Simulation summary

Ti$_{5}$MoRh$_{4}$ [P4/mmm, tetragonal] was studied in MACE-MPA-0 (machine-learned potential), where its lowest optical phonon at the zone centre (negative if imaginary) equals 50.13 cm⁻¹. Within r2SCAN+D3(BJ), C$_{5}$H$_{5}$BrNO$_{4}$Re [P$\bar{1}$, triclinic] (P = 1 GPa) (remark: without LO-TO splitting) is found to have a top optical phonon of 3362 cm⁻¹. Li$_{2}$MgCl$_{2}$Br$_{2}$ [Cmmm, orthorhombic] was studied in DFT-LDA, where its volume equals 19.7 Å³ per atom. Ti$_{2}$CoCu [P4/mmm, tetragonal] was studied in optB88-vdW, where its energy of formation equals -0.24 eV per atom. Within TM, C20H28S4 [P-1] is found to have a computed smallest direct gap of 1.422 eV. La5Y3Sb8 [R-3m] was studied in PET-OMAD-S (machine-learned potential), where its elastic constant C44 equals 40.39 GPa, its Poisson's ratio (Hill average) equals 0.351, its longitudinal speed of sound in a polycrystal equals 3.513 km/s, its transverse speed of sound in a polycrystal equals 1.681 km/s and its elastic Debye temperature equals 177.3 K. CoO [F-43m] (spins up-up-down-down) was studied in rVV10, where its computed band gap equals 0.00 eV. Within vdW-DF2, a sheet of AsSbSeTe$_{2}$ (remark: doubtful) is found to have an electron affinity of 5.48 eV. Within GGA-PBEsol, Nb$_{3}$B$_{4}$ [Immm, orthorhombic] (-1% biaxial strain parallel to (100)) is found to have a volume of 10.1 Å³ per atom. In the lab, unstrained Nb3B4 (Immm) shows a volume of 10.97 Å³/atom (diffraction). Within r²SCAN, MgNi$_{8}$ [I4/mmm, tetragonal] (ferromagnetically ordered) is found to have a computed band gap of 0.00 eV. Mg$_{14}$Si$_{5}$O$_{24}$ [Pbam, orthorhombic] (+1% biaxial strain parallel to (001)) was studied in r²SCAN, where its volume equals 9.9 Å³ per atom. As measured, unstrained Mg14Si5O24 (Pbam) has a volume of 9.72 Å³/atom (diffraction). Ni$_{3}$Ag$_{6}$In$_{2}$ [C2/m, monoclinic] was studied in DFT-LDA, where its density of states within about 0.4 eV of the Fermi level equals 0.555 states/eV per atom.